{"formula": "YRuP", "sg": "P63/mmc", "xc": "r²SCAN", "E_f [eV atom⁻¹]": -1.05}
{"formula": "orthorhombic CdLuKPo3", "sg": "Cmcm", "xc": "r2SCAN+rVV10", "crystal density [g/cm^3]": 7.55, "energy above the convex hull of competing phases [meV atom⁻¹]": 0, "cohesive energy [eV atom⁻¹]": 3.32}
{"formula": "orthorhombic GaLiGeO4", "sg": "Imma", "case": "temperature: 300", "xc": "self-consistent phonons (a learned potential corrected by r2SCAN, on DFT's structure as the potential relaxed it when warm)", "static frequency of the softest supercell mode at 300 K from SCPH with an r2SCAN-corrected MLIP [cm⁻¹]": 84, "lowest cell-doubling ω_static (SCPH, 300 K, r2SCAN-corrected MLP) [cm⁻¹]": 84, "static-limit frequency of the softest q = 0 optical phonon at 300 K from SCPH with a machine-learned force field corrected to r²SCAN [cm⁻¹]": 122, "static frequency of the softest zone-centre optic mode, when that mode is polar, from SCPH at 300 K using an r²SCAN-corrected interatomic potential [cm⁻¹]": 122, "degree of anharmonicity at 300 K (SCPH, machine-learned potential corrected to r2SCAN)": 0.22, "volume at 300 K from SCPH with an r2SCAN-corrected machine-learned potential [A^3/atom]": 9.97, "observed": "GaLiGeO4 (R-3): volume 12.41 Å³/atom (diffraction)"}
{"formula": "monoclinic AgP8I", "sg": "Pc", "xc": "r²SCAN", "crystal density [g/cm^3]": 3.00, "energy above the convex hull of competing phases [meV atom⁻¹]": 37, "cohesive energy [eV atom⁻¹]": 3.15}
{"formula": "rhombohedral Li2NaSb", "sg": "R3m", "xc": "r²SCAN", "static relative permittivity": 26.8}
{"formula": "tetragonal BiMgBaSb", "sg": "P4/nmm", "xc": "r2SCAN+rVV10", "cell volume per atom [A^3/atom]": 33.2}
{"formula": "orthorhombic BaRa5", "sg": "Cmmm", "xc": "linear response in PBEsol", "electron-phonon coupling strength": 0.26}
{"formula": "spinel Zr2CuS4", "xc": "GGA-PBEsol", "average linear CTE at 300 K from full quasi-harmonic PBEsol calculations [ppm/°C]": 8.3, "fraction of the positive thermal expansion canceled by negative-Grüneisen modes at 300 K (PBEsol) [%]": 8}